PBEsol predicts that a neutral V$_{\mathrm{S}}$ center in a sheet of tungsten disulphide (supercell of 36 atoms) has an electron affinity χ of 4.39 eV.
As measured, MgGeO3 (R-3) has a = 4.936, c = 13.76 Å (ilmenite). PBEsol predicts that ilmenite-type magnesium metagermanate [No. 148] has a unit-cell parameter a of 4.962 Å and a c-axis lattice parameter of 13.76 Å.
HSE06@PBE gives mercurous sulphate [No. 13] a computed largest eigenvalue gap in the neighborhood of the Fermi level of 3.024 eV and a computed energy of the lowest unoccupied state relative to the highest occupied state of 3.024 eV.
In experiments on Cs2SnI6 (Fm-3m), the ionisation energy is 5.94 eV (powder, 300 K, UPS). PBE0@PBE gives the (111) surface plane of vacancy-ordered double perovskite cesium hexaiodostannate(IV) (13.9 Å thick) an ionisation energy of 6.81 eV.
PBEsol predicts that S substituting for P in CaCuP [P63/mmc] (1 in 8) has a substitution energy E$_{sub}$ of -0.10 eV.
r2SCAN predicts that a WMo$_{2}$(0001) slab [No. 164] (5.4 Å thick) has a computed band gap of 0.00 eV.
PBE predicts that Pd$_{4}$Al$_{3}$Ge [No. 146] has a near-Fermi-level density of states (DOS, window half-width ≈ 0.4 eV) of 0.206 states/eV per atom.
r2SCAN gives Sn substituting for Ga in monoclinic InGaO3 [C2/m] (1 in 6) (remark: doubtful: it includes the strain energy of another functional's geometry) a substitution energy E$_{sub}$ of 2.40 eV.
r2SCAN predicts that an In$_{\mathrm{Cu}}$ center in CaCuO$_{2}$ [No. 123] (on 1 of 8 sublattice sites) has a unit-cell parameter a of 3.898 Å, a c-axis lattice parameter of 3.152 Å, a doped-site bond distance d$_{avg}$, averaged over the 4 nearest neighbours of 2.038 Å and a change in average atomic volume of 3.003 %.
LDA predicts that IrNi$_{3}$Ge$_{2}$Si$_{2}$ [No. 6] has a near-Fermi-level density of states (DOS, window half-width ≈ 0.4 eV) of 0.325 states/eV per atom.
r2SCAN predicts that the (110) surface of Ra [Im-3m] (10.7 Å film) has a surface energy per unit area of 0.27 J/m^2.
r²SCAN+rVV10 predicts that Bi substituting for Ti in TiMoN2 [P-6m2] (1 in 9) has a near-Fermi-level density of states (DOS, window half-width ≈ 0.4 eV) of 0.360 states/eV per atom.